Calculated properties

Crystal	Symmetry	Case	experimental value	Functional	Volume per atom [Å³ per atom]
fcc Ru	-	-	Ru (P63/mmc): volume = 13.55 Å³/atom (diffraction)	DFT-LDA	13.3
Mn2 Ni1 Se4	Fd-3m, no. 227	uniaxially strained by -0.75% along [001]	-	SevenNet-0 (machine-learned potential)	18.0